Heusler ScAu2In: theory against experiment

Volume. Calculations give 18.65 Å³/atom with PET-OMAD-S (machine-learned potential), 19.28 Å³/atom with PET-MAD-S 1.6 (machine-learned potential), 18.05 Å³/atom with DFT-LDA, 18.84 Å³/atom with r2SCAN+rVV10, 19.63 Å³/atom with GGA-PBE, 18.68 Å³/atom with GGA-PBEsol and 19.12 Å³/atom with r²SCAN. In the lab it is 18.73 Å³/atom (diffraction).

Lattice constant a. Calculations give 6.686 Å with GGA-PBEsol and 6.745 Å with r²SCAN. Measurements give 6.695 Å (polycrystal, powder X-ray diffraction) and 6.692 Å.